compound; space group; theory; volume [Å³/atom]; expt.
Ca4YTe5; I4/mmm; r2SCAN+rVV10; 31; -
PtAuZn; Amm2; r2SCAN; 15; -
Rb2U3S6; C2/m; r2SCAN+rVV10; 31; -
rhombohedral CsAcO2; R-3m; r2SCAN; 23; -
hexagonal Dy3(SeO3)4F; P63mc; r2SCAN; 16; volume 15.95 Å³/atom (diffraction)
PdSi2P3; Imm2; r2SCAN; 18; -
orthorhombic K2Mg3SiP4; C222; r2SCAN; 24; -
tetragonal Ba3ZnON2; P4/mmm; r2SCAN; 22; -
cubic CrRh2Zn; Fm-3m; r2SCAN; 13; -
cubic ScTaRuIr; F-43m; r2SCAN; 16; -
Sr4RhAg2; C2/m; r2SCAN; 34; -
orthorhombic CsRb2PuCl5; Immm; r2SCAN+rVV10; 36; -
cubic V3AuN; Pm-3m; r2SCAN; 13; -
hexagonal K6Na3GaP4; P63/mmc; r2SCAN+rVV10; 26; -
trigonal Pb3Zn3V2PoO14; P321; r2SCAN; 15; -
tetragonal GdYCu2O2Se2; P4mm; r2SCAN; 17; -
monoclinic MnSnSe3; P21/m; r2SCAN+rVV10; 24; -
tetragonal MgHfRh4Zn2; P4/mmm; r2SCAN; 14; -
cubic Ba2Ca6Pt; Fm-3m; r2SCAN; 44; -
monoclinic Sr2HfSnO6; P21/c; r2SCAN; 13; -
tetragonal Ta2Ru5SnB2; P4/mbm; r2SCAN; 13; -
Sc4AsTeSe2; P2/m; r2SCAN; 22; -
cubic ZrNi4Ru; F-43m; r2SCAN; 13; -
rhombohedral CaAu4Ga2Al; R-3m; r2SCAN; 19; -